Computed values

monoclinic Mo4CrW5Co2 (space group C2/m, monoclinic), at the lattice parameters of Mo4Mn5CrCo2 by PBEsol => elastic-constant Debye temperature TD 490.4 K
orthorhombic TaNbIr (space group Fmmm, orthorhombic) by PBEsol => min. optical phonon freq. at Γ (imag. as negative) 96.77 cm-1
orthorhombic Ta2MoO8 (space group Cmm2, orthorhombic), external pressure of 5 GPa by PBEsol => hole eff. mass (directional harmonic avg.) 2.344 mₑ
cubic CuNi3S4 (space group P-43m, cubic) by r²SCAN => density of states within about 0.2 eV of the Fermi energy 0.942 states/eV per atom, Hill-averaged shear modulus GH 24.22 GPa, isotropic Young's modulus in the Voigt–Reuss–Hill (VRH) scheme 63.11 GPa, elastic modulus C11 95.54 GPa, elastic modulus C12 32.20 GPa, elastic modulus C44 20.23 GPa
orthorhombic Ag3InSb2 (space group Cmcm, orthorhombic) by PET-OMAD-S (machine-learned potential) => enthalpy of formation 0.05 eV per atom
tetragonal Sr2HfNbSe6 (space group P4/mmm, tetragonal) by HSE06 => calculated VBM–CBM gap 0.00 eV
MgPbSSe (space group R3m), +2.4% uniaxial strain along [0001], other dimensions held by PET-OMat-S (machine-learned potential) => strain-induced change in total energy 4.035 meV per atom, uniaxial stress (+ tensile, − compressive) 2.208 GPa
tetragonal LiIn5S4Se4 (space group P-42m, tetragonal), +2% [110] uniaxial strain by r²SCAN => effective mass of electrons 0.19 mₑ
Ruddlesden-Popper Ba2ZrO4 (space group I4/mmm, tetragonal), +1% [001] uniaxial strain by WC => onset of the high-absorption region (α ≥ 10/μm) 4.161 eV, 589 nm reflectivity 14.87 %, n(589 nm) 2.256, imaginary part of the refractive index at 589 nm 0.000, n(193 nm) 2.137, imaginary part of the refractive index at 193 nm 1.081
rhombohedral Pt3Te2 (space group R32, rhombohedral) by mBEEF => enthalpy of formation -0.40 eV per atom
tetragonal Sr2RhZnN (space group P4/mmm, tetragonal) by HSE06 => calculated VBM–CBM gap 0.00 eV
hexagonal URhAl (space group P-62m, hexagonal) by N12 => volume 18.4 Å3/atom; vs experiment: volume = 18.79 Å³/atom (diffraction)